Compound & Symmetry & Case & Method & Volume [Å³ per atom] & lab value \\
\hline
Te$_{2}$As$_{2}$S & C2/m & biaxial ε$_{∥}$ = -1.2%, (100) plane & PET-OMat-S+D3(BJ) (machine-learned potential) & 24.7 & - \\
PtPd$_{3}$Si$_{4}$ & P4mm & - & PET-OMat-S (machine-learned potential) & 14.6 & - \\
W3MoS8 & Imm2 & -1% biaxial strain in the (010) plane & PBE+D3(BJ) & 17.1 & - \\
LaYSc$_{2}$O$_{6}$ & Cm & +1.5% [100] uniaxial strain & DFT-LDA & 12.8 & - \\
CeVO3 & Pm-3m & - & DFT (PBEsol) & 11.1 & volume = 11.86 Å³/atom (diffraction) \\
In$_{2}$AlAs$_{2}$Sb & P3m1 & external pressure of 2 GPa & r2SCAN meta-GGA & 27.8 & - \\
PdAu$_{2}$In$_{3}$ & P3m1 & - & DFT (PBEsol) & 21.0 & - \\
simple cubic antimony & - & - & PET-MAD-S 1.6 (machine-learned potential) & 29.3 & volume = 31.55 Å³/atom (diffraction) \\